Computed values

According to LDA, substitutional Sb in Si-I (with 6.25% antimony) has a theoretical gap between the highest occupied and lowest unoccupied levels of 0.000 eV. According to HSE06, Te-I has a theoretical lowest direct band-gap energy E_dir of 0.861 eV. Measurements on it find a band gap of 0.33 eV (298 K). At the LAK level, Cl2ILi3(100) surface [No. 139] (3.9 Å thick film) shows a VBM depth below vacuum of 5.66 eV. According to vdW-DF-cx, rock-salt CTa(110) surface [No. 225] (11.1 Å thick film) (remark: doubtful: it includes the strain energy of another functional's geometry) has an E_surf of 3.82 J/m2. When CTa (phase not stated) is measured, the mean surface energy is 1.29 J/m² (1373 K). According to MACE-MPA-0 (machine-learned potential), a neutral Pd-on-Pt antisite defect (site 2 of 2) in PdPtS2Se2 [No. 2] (24-atom simulation cell, with respect to the elemental phases) (remark: doubtful: it includes the strain energy of another functional's geometry) has an E_f of -0.11 eV. According to PBE, a freestanding sheet of WMoS4 (tungsten molybdenum sulfide) [No. 6] (1 monolayer) has an electron affinity of 4.01 eV. According to PBE, an As-on-Te substitution in HgSeTeZn [No. 25] (1/8 substitution) has a substitution energy E_sub of 0.99 eV. According to PBEsol, a Nb-on-Ta substitution in M-type LuO4Ta [No. 15] (1/4 substitution) has a substitution energy E_sub of 0.40 eV. At the LDA level, Sn substituting for P (site 2 of 2) in Al4P3As [Amm2] (1 in 18) (remark: doubtful: the moment doesn't fit the electron count, so bands are partly filled on this k-mesh) shows a net spin magnetic moment per cell of 0.501 μ_B and a highest spin magnetic moment among all atomic sites of 0.191 μ_B. At the PBEsol level, the (10-10) surface of PdNi [R-3m] (5.4 Å film) shows a work function of 4.91 eV. At the HSEsol level, the (100) surface of HfO2 [Pca21] (10.4 Å film) (remark: doubtful: the cells may differ in a second way, such as a distortion that only some of them made, so their differences needn't come from the stated change) shows a theoretical lowest direct band-gap energy E_dir of 5.626 eV. When bulk HfO2 (monoclinic, P21/c) is measured, the smallest direct gap is 5.61 eV (powder, 300 K, diffuse reflectance). According to MS2, a freestanding sheet of Pt2S3Se5Sn2 (remark: doubtful: it includes the strain energy of another functional's geometry) has a formation energy of -0.42 eV per atom. At the PBEsol level, L12 MnZn3(111) surface [No. 221] (8.8 Å thick film) (remark: not the ground state) shows a near-Fermi-level density of states (DOS, window half-width ≈ 0.2 eV) of 0.585 states/eV per atom and a highest spin magnetic moment among all atomic sites of 3.594 μ_B. At the PBE level, GeSiTiZr(010) surface [No. 11] (5.6 Å thick film) shows a work function of 3.59 eV. According to LDA, Ba2HfSi2O8 [P4bm] has a CBM effective mass of 0.50 m0. According to TPSS, a neutral In vacancy (next to 4 As) in Al3In2As3Sb2 [Cm] (30-atom cell) has a theoretical largest spacing between adjacent energy levels near the Fermi level of 0.872 eV and a theoretical gap between the highest occupied and lowest unoccupied levels of 0.000 eV. According to PBE, GeSi2 [No. 12] has a lattice parameter along the a axis of 14.61 Å, a cell parameter along the b axis of 3.921 Å and a length of lattice vector c of 9.375 Å. According to PBEsol, AlAsBN [No. 160] has a lattice parameter along the a axis of 3.249 Å, a length of lattice vector c of 16.26 Å, a density of 4.248 g/cm^3, a nearest-neighbor distance averaged over all atoms of 1.791 Å and a minimum atomic pair distance r_min of 1.582 Å. According to PBE, a (010)-oriented surface of W3MoSi8 (tungsten molybdenum silicide) [No. 65] (3.9 Å thick film) has an E_surf of 2.36 J/m2. At the PBE level, La2P2TeZn [No. 187] shows a volume of 33.6 Å3/atom. According to PBE, a neutral Ge vacancy defect (site 1 of 6) in Ge6Si5Sn [No. 156] (36-atom simulation cell) (remark: doubtful) has a net spin magnetic moment per cell of 0.466 μ_B and a highest spin magnetic moment among all atomic sites of 0.194 μ_B. At the PET-MAD-S 1.6 (machine-learned potential) level, the (0001) surface of α-Ga2O3 [R-3c] (9.1 Å film) shows an E_surf of 1.21 J/m2. At the PBE+D3(BJ) level, a freestanding sheet of Nb2O5 (niobium oxide) [No. 11] (layer count 2) shows an energy of cleavage of 0.55 J/m2. According to rev-vdW-DF2, a neutral Sn vacancy defect in F2H4N2Sn [No. 12] (36-atom simulation cell) has a net spin magnetic moment per cell of 4.001 μ_B and a highest spin magnetic moment among all atomic sites of 0.569 μ_B. At the PBE level, a (001)-oriented surface of LaMnSi2 (lanthanum manganese silicide) [No. 63] (4.0 Å thick film) shows a near-Fermi-level density of states (DOS, window half-width ≈ 0.2 eV) of 0.618 states/eV per atom, a spin polarisation of the electronic states near the Fermi level of -21.27 % and a highest spin magnetic moment among all atomic sites of 3.226 μ_B. At the r2SCAN level, Ca2WMoO8 (calcium tungsten molybdenum oxide) [No. 82] shows a theoretical band-gap energy of 3.96 eV. According to PBE, 2H-WSe2 [P63/mmc] has a theoretical largest spacing between adjacent energy levels near the Fermi level of 0.858 eV and a theoretical gap between the highest occupied and lowest unoccupied levels of 0.858 eV. Measurements on it find a band gap of 1.2 eV (n-type). According to PBEsol, a Sb-on-Te substitution (next to 3 Cd and 1 Mg) in MgCdTe2 (magnesium cadmium telluride) [No. 156] (1/18 substitution) (remark: doubtful) has a net spin magnetic moment per cell of 0.485 μ_B and a highest spin magnetic moment among all atomic sites of 0.081 μ_B. According to PBEsol, In(001) surface [No. 64] (7.6 Å thick film) has an E_surf of 0.34 J/m2. Measurements on In (I4/mmm) find a mean surface energy of 0.63 J/m² (generally measured just below the melting point). According to PBE, Fe2CoNi intermetallic [No. 123] has a near-Fermi-level density of states (DOS, window half-width ≈ 0.4 eV) of 1.098 states/eV per atom, a spin polarisation of the electronic states near the Fermi level of -71.17 %, an elastic constant C11 of 184.9 GPa, an elastic constant C12 of 202.6 GPa, an elastic constant C13 of 167.7 GPa and an elastic constant C33 of 205.9 GPa. According to PBE+D3(BJ), Si substituting for As (site 3 of 3) in a sheet of Ge2AsP (11.1% Si) (remark: doubtful) has a VBM depth below vacuum of 5.26 eV. According to rev-vdW-DF2, a (100)-oriented surface of NbAs (niobium arsenide) [No. 109] (3.4 Å thick film) (remark: doubtful: it includes the strain energy of another functional's geometry) has an E_surf of 1.94 J/m2.